With HSE06, we obtain for Pb3SnSe4 (space group R-3m) an a of 4.333 Å, a c-axis length of 42.52 Å, a theoretical density of 7.610 g/cc and a ⟨d_NN⟩ of 3.057 Å.
Calculations on Ag2Cu3CoSn2 (space group Pm) with r2SCAN yield an a of 4.657 Å, a lattice parameter b of 4.412 Å, a c-axis length of 5.976 Å, a theoretical density of 9.505 g/cc, a ⟨d_NN⟩ of 2.645 Å and a β (conventional cell) of 90.69 °.
Calculations on PtAg7 (space group Fm-3m) with r2SCAN yield an a of 8.151 Å, a theoretical density of 11.65 g/cc and a ⟨d_NN⟩ of 2.882 Å.
When ScOCl (Pmmn) is measured, a = 3.465, b = 3.955, c = 8.178 Å (on the paper's own axes). Calculations on scandium oxychloride (space group Pmmn) with r2SCAN+D3(BJ) yield an a of 3.465 Å, a lattice parameter b of 3.956 Å, a c-axis length of 8.062 Å, a theoretical density of 2.897 g/cc and a ⟨d_NN⟩ of 2.218 Å.
Calculations on C12F8N4S2 (space group C2/m) (at a pressure of 1.5 GPa) with r2SCAN+D3(BJ) yield an a of 9.943 Å, a lattice parameter b of 5.932 Å, a c-axis length of 10.26 Å, a theoretical density of 2.285 g/cc, a ⟨d_NN⟩ of 1.357 Å and a minimum distance from F to its nearest neighbors of 1.300 Å.
With r2SCAN+D3(BJ), we obtain for Ti2HfS4Se2 (space group Cm) (at a pressure of 2 GPa) an a of 18.16 Å, a lattice parameter b of 3.498 Å, a c-axis length of 5.692 Å, a theoretical density of 5.146 g/cc, a ⟨d_NN⟩ of 2.453 Å and a minimum distance from Hf to its nearest neighbors of 2.495 Å.
In the lab, C4N5S3 (P-1) shows a = 4.446, b = 8.407, c = 9.671 Å (single crystal, 293 K, single-crystal X-ray diffraction, on the paper's own axes). With r2SCAN+D3(BJ), we obtain for C4N5S3 (space group P-1) an a of 4.155 Å, a lattice parameter b of 8.404 Å, a c-axis length of 9.910 Å, a theoretical density of 2.193 g/cc, a ⟨d_NN⟩ of 1.427 Å and a minimum distance from N to its nearest neighbors of 1.322 Å.
Calculations on FePd8Cu2 (space group C2/m) ((001) biaxial strain, ε = +1%) with PBEsol yield an a of 13.76 Å, a lattice parameter b of 3.885 Å, a c-axis length of 5.987 Å, a theoretical density of 11.17 g/cc, a ⟨d_NN⟩ of 2.642 Å and a minimum distance from Fe to its nearest neighbors of 2.656 Å.
Calculations on K2NbCl2Br4 (space group C2/m) (at a pressure of 1.5 GPa) with r2SCAN yield an a of 11.91 Å, a lattice parameter b of 7.258 Å, a c-axis length of 7.398 Å, a theoretical density of 3.697 g/cc, a ⟨d_NN⟩ of 2.640 Å and a minimum distance from K to its nearest neighbors of 3.170 Å.
With PBEsol, we obtain for Sr2ZrBiO6 (space group P21/c) an a of 5.847 Å, a lattice parameter b of 5.982 Å, a c-axis length of 10.17 Å, a theoretical density of 6.514 g/cc, a ⟨d_NN⟩ of 2.185 Å and a β (conventional cell) of 125.0 °.
Calculations on In4Al2N3As3 (space group P3m1) (at a pressure of 1.5 GPa) with r2SCAN yield an a of 3.765 Å, a c-axis length of 18.89 Å, a theoretical density of 5.585 g/cc, a ⟨d_NN⟩ of 2.208 Å, a minimum distance from N to its nearest neighbors of 1.838 Å and a distance from nitrogen to the furthest atom in its first coordination sphere of 2.252 Å.
Calculations on Hf2InTe4 (space group P2/m) (+2% uniaxial strain along [010]) with r2SCAN yield an a of 6.908 Å, a lattice parameter b of 4.075 Å, a c-axis length of 8.514 Å, a theoretical density of 6.806 g/cc, a ⟨d_NN⟩ of 2.968 Å and a minimum distance from In to its nearest neighbors of 3.383 Å.